Computed values

compound & symmetry & case & measured & method & remark & result \\
\hline
Bi2Se3 & Pnma & - & volume = 28.11 Å³/atom (diffraction) & PET-OMAD-S (machine-learned potential) & - & cell volume per atom 27.4 Å3/atom \\
Nb4AsP3 & Cm & - & - & PBEsol & doubtful: it includes the strain energy of another functional's geometry & E_f -1.00 eV atom⁻¹ \\
cubic ordered K₀.₅Rb₀.₅Au & Fm3̄m, No. 225 & - & - & PET-OMAD-S (machine-learned potential) & - & longitudinal sound speed in the polycrystalline material 2.062 km/s; v_t (polycrystal) 1.124 km/s; Debye temperature from elastic wave velocities 118.8 K \\
tetragonal O4 Sc1 Ta1 & P4̄m2, No. 115 & - & - & PBEsol & doubtful: it includes the strain energy of another functional's geometry & E_f -3.16 eV atom⁻¹ \\
LuAlO3 & P63/mmc & - & - & r²SCAN & - & CBM effective mass 0.38 m0 \\
gamma-Ni & - & - & bulk modulus = 177.3 GPa (293 K, unmagnetised, soft) & PBEsol & - & bulk modulus 227 GPa \\
PbSnO2 & Cmc21 & at 3 GPa & - & PBE+rVV10L & doubtful & harmonic average of the effective mass of holes over crystal directions 1.918 m0 \\
S2 Ta1 & - & 2D form & - & PBEsol & - & electronic density of states near the Fermi level (within about 0.2 eV) 0.735 states/eV per atom; mean 2D Young's modulus 107.2 N/m \\